DFT results

When CaNi2O4 [I41/a] is calculated with DFT-PBEsol, the volume per atom is 11 A^3/atom.
When δ-TaN is calculated with revPBE, the volume per atom is 11 A^3/atom. Experiment gives TaN (P6/mmm) a volume of 11.31 Å³/atom (diffraction).
We ran DFT-PBE on Ru8RhNi7As8 [#225] and found that its volume per atom is 15 A^3/atom.
We ran SevenNet-l3i5 (machine-learned potential) on W7Mo [C2/m] (+1.6% uniaxial strain along [010]) and found that its volume per atom is 16 A^3/atom.
When Co3NiSi8 [#12] (-0.5% (001) biaxial strain) is calculated with MACE-MPA-0 (machine-learned potential), the volume per atom is 13 A^3/atom.
We ran DFT-PBEsol on GdAgSSe [#109] and found that its volume per atom is 23 A^3/atom.
We ran PET-MAD-S 1.6 (machine-learned potential) on α-Sn [#227] and found that its volume per atom is 36 A^3/atom. Measurements on Sn (Fd-3m) find a volume of 34.19 Å³/atom (diffraction).
When NbWMo5 [#42] (under uniaxial strain of -1.6% in the [001] direction) is calculated with PET-OMAD-S (machine-learned potential), the volume per atom is 16 A^3/atom.
We ran ADP (force field) on bcc Ta (pressure: 5 GPa) and found that its volume per atom is 18 A^3/atom. As measured, Ta (Im-3m) at ambient pressure has a volume of 18.01 Å³/atom (diffraction).
When PtCu2Al2 [#160] is calculated with PET-OMat-S (machine-learned potential), the volume per atom is 14 A^3/atom.
When sillimanite (Al2SiO5) [#62] is calculated with rigid-ion Morse (force field), the volume per atom is 10 A^3/atom. In experiments on Al2SiO5 (Pnma), the volume is 10.37 Å³/atom (diffraction).
When Fe2CoNi [#119] (under uniaxial strain of -2.4% in the [110] direction) is calculated with DFT-PBEsol, the volume per atom is 11 A^3/atom.
When HfZrO4 [#7] (-1% (010) biaxial strain) is calculated with DFT-PBEsol, the volume per atom is 11 A^3/atom.
When W2MoO9 [#65] is calculated with PET-OMat-S (machine-learned potential), the volume per atom is 15 A^3/atom.
We ran DFT (LDA) on cubic SrZrO3 and found that its volume per atom is 14 A^3/atom. Experiment gives SrZrO3 (Pnma) a volume of 13.79 Å³/atom (diffraction).
When Fe4STe3 [Pmm2] is calculated with BLYP (remark: doubtful: it relaxed to a cell whose proportions differ from the given one's by over 8%), the volume per atom is 25 A^3/atom.
When ZrTi3NbN5 [#107] is calculated with rev-vdW-DF2, the volume per atom is 10 A^3/atom.
We ran SCAN on PbSi3Ge4 [#156] and found that its volume per atom is 23 A^3/atom.
We ran DFT-r2SCAN on rock-salt BaS [Fm-3m] and found that its volume per atom is 33 A^3/atom. In the lab, it shows a volume of 32.58 Å³/atom (diffraction).
We ran PET-OMAD-S (machine-learned potential) on 2H-SiGe (+2.4% (11-20) biaxial strain) and found that its volume per atom is 22 A^3/atom.
When La2O3 [P6/mmm] (+2% biaxial strain in the (0001) plane) is calculated with DFT-r2SCAN, the volume per atom is 24 A^3/atom. In the lab, unstrained La2O3 (Ia-3) shows a volume of 18.62 Å³/atom (diffraction).
When CoPt3Ni2Si3 [#156] is calculated with MACE-MPA-0 (machine-learned potential), the volume per atom is 15 A^3/atom.
We ran DFT-PBEsol on Ge3Si3N8 [#6] and found that its volume per atom is 11 A^3/atom.
We ran MACE-MPA-0 (machine-learned potential) on Ga3AlN4 [#38] and found that its volume per atom is 11 A^3/atom.
We ran DFT-PBEsol on FeB [#62] (under uniaxial strain of -1.2% in the [010] direction) and found that its volume per atom is 8 A^3/atom. Measurements on unstrained FeB (Pnma) find a volume of 8.23 Å³/atom (300 K, diffraction).
We ran MACE-MPA-0+D3(BJ) (machine-learned potential) on paraelectric LiNbO3 and found that its volume per atom is 11 A^3/atom. Experiment gives it a volume of 10.29 Å³/atom (diffraction).
When In2Ga2SSe3 [R3m] (-1.6% biaxial strain in the (0001) plane) is calculated with PET-OMAD-S+D3(BJ) (machine-learned potential), the volume per atom is 24 A^3/atom.
When PdCoSi4 [R-3m] is calculated with DFT (LDA), the volume per atom is 14 A^3/atom.
When Zn2TeS [P-4m2] is calculated with DFT-PBE, the volume per atom is 25 A^3/atom.
When B2 NiSi [Pm-3m] is calculated with DFT-r2SCAN, the volume per atom is 11 A^3/atom. Experimentally, NiSi (Pnma) has a volume of 12.09 Å³/atom (diffraction).
We ran DFT-PBE on Ba2CuTe3 [P-6] and found that its volume per atom is 49 A^3/atom.
We ran PET-OMat-S (machine-learned potential) on In2Ga3Al3N8 [#6] (-2% (001) biaxial strain) and found that its volume per atom is 12 A^3/atom.